First-principles data

GFN1-xTB (tight binding) predicts that alpha-Si3N4 (P31c) (+4.5% shear strain between [0001] and [11-20]) has a calculated band-gap energy of 4.68 eV. Experimentally, unstrained Si3N4 (P31c) has an optical gap of 5.6 eV (powder, diffuse reflectance edge).
MS0 predicts that tetragonal CaZrIr2 (P4/mmm, No. 123) has a calculated band-gap energy of 0.00 eV.
PET-OMat-S (machine-learned potential) gives ScAlPAs (Cc) (remark: without LO-TO splitting) a top zone-centre optical mode of 379 1/cm.
DFT-PBEsol predicts that ZnAl2Se4 (P-42m) (+0.75% uniaxial strain along [110]) (remark: without LO-TO splitting) has a top zone-centre optical mode of 400 1/cm.
DFT-HSE06 predicts that monoclinic AgTl2TaO4 (Cm, No. 8) has a density ρ of 7.997 g/cc, an average nearest-neighbor distance of 2.075 Å, an a-axis lattice constant of 10.36 Å, a b-axis lattice constant of 6.261 Å, a lattice constant c of 5.771 Å and a β angle of the conventional unit cell of 122.3 degrees.
HISS predicts that NaAgF2 (P21/m) (remark: doubtful) has a calculated band-gap energy of 3.61 eV.
DFT-HSE06 predicts that tetragonal ordered PtNiGe0.5Si0.5 (P4mm, No. 99) has a calculated band-gap energy of 0.00 eV.
DFT-PBEsol gives monoclinic CuInSO (C2/m, No. 12) an electron effective mass of 0.28 m_0.